Calculated properties

Cd8SeSTe6 in Pm; r2SCAN; cell volume per atom: 33.1 Å³/atom
MnGaGe in P4/nmm, no. 129; r2SCAN; cell volume per atom: 15.8 Å³/atom
Fe$_2$PtCo$_6$ in C2/m, no. 12; r2SCAN; cell volume per atom: 11.6 Å³/atom
Ir$_3$Co in I4/mmm, no. 139; PBEsol; cell volume per atom: 13.2 Å³/atom
Ca$_4$GeTeSe$_4$ in I4/m, no. 87; PBEsol; cell volume per atom: 25.8 Å³/atom
TiNiAl$_5$ in Cm, no. 8; SevenNet-0 (machine-learned potential); cell volume per atom: 15.5 Å³/atom
Ca$_3$PbAg$_4$Bi$_4$ in Cm, no. 8; PBEsol; cell volume per atom: 26.0 Å³/atom
RuPt2Al4 in C2/m; PET-OMat-S (machine-learned potential); cell volume per atom: 15.4 Å³/atom
HfTaGe in P4/nmm, no. 129; PET-OMat-S (machine-learned potential); cell volume per atom: 18.5 Å³/atom
SrTlO$_2$Br in P2$_1$/m, no. 11; r2SCAN; cell volume per atom: 24.9 Å³/atom
Ho2O3 in P-3m1; PBEsol (remark: not the ground state); cell volume per atom: 13.1 Å³/atom [observed: Ho2O3 (Ia-3): volume = 14.80 Å³/atom (diffraction)]
Mo$_5$B$_2$P in I4/mcm, no. 140; SOGGA11; cell volume per atom: 12.5 Å³/atom
diamond cubic Si in Fd-3m; PBEsol; cell volume per atom: 20.1 Å³/atom [observed: volume = 20.02 Å³/atom (diffraction)]
LuAlO3 in Pm-3m; r2SCAN; cell volume per atom: 9.8 Å³/atom
RbHgSbSe3 in P21/c; PBEsol; cell volume per atom: 30.5 Å³/atom [observed: volume = 30.79 Å³/atom (diffraction)]
Cs$_2$KRbTe$_6$ in Cm, no. 8; optPBE-vdW; cell volume per atom: 43.6 Å³/atom
Ga$_2$Se$_5$ in I4/m, no. 87; r2SCAN; cell volume per atom: 25.3 Å³/atom
Li$_3$AgPb$_4$Te$_4$F$_4$ in I-42m, no. 121; r2SCAN; cell volume per atom: 22.2 Å³/atom
Ta$_3$Pd in Cmmm, no. 65; r2SCAN+SOC; cell volume per atom: 17.1 Å³/atom
ZrSnSe4 in P2/c; r2SCAN+D3(BJ); cell volume per atom: 26.4 Å³/atom
Ta$_2$RuNi$_5$ in Cmmm, no. 65; SevenNet-l3i5 (machine-learned potential); cell volume per atom: 12.9 Å³/atom
Ti$_4$RuFe$_3$ in P4/mmm, no. 123; PBEsol; cell volume per atom: 12.9 Å³/atom
Ba$_2$SrAg$_{12}$ in Fmmm, no. 69; r2SCAN; cell volume per atom: 24.4 Å³/atom
BaNi$_2$P$_4$ in I4/mmm, no. 139; PBEsol; cell volume per atom: 17.2 Å³/atom
Na$_4$Zn$_2$TiSnS$_2$Se$_6$ in Cm, no. 8; HSE06; cell volume per atom: 25.0 Å³/atom
PdIn$_2$ in Fddd, no. 70; MACE-MPA-0 (machine-learned potential); cell volume per atom: 21.2 Å³/atom
CrPt5 in P-62m; PET-OMat-S (machine-learned potential); cell volume per atom: 15.2 Å³/atom
La$_2$Sc$_4$As$_2$S in Cm, no. 8; PBEsol; cell volume per atom: 23.1 Å³/atom
Ba$_2$Zn in I4/mcm, no. 140; LDA; cell volume per atom: 36.0 Å³/atom
Zr$_6$AlGaP in P-6, no. 174; PBEsol; cell volume per atom: 19.6 Å³/atom
GdY3C8 in Immm; PBEsol; cell volume per atom: 13.6 Å³/atom
TaPd$_2$Cu in P4/mmm, no. 123; MACE-MPA-0 (machine-learned potential); cell volume per atom: 15.2 Å³/atom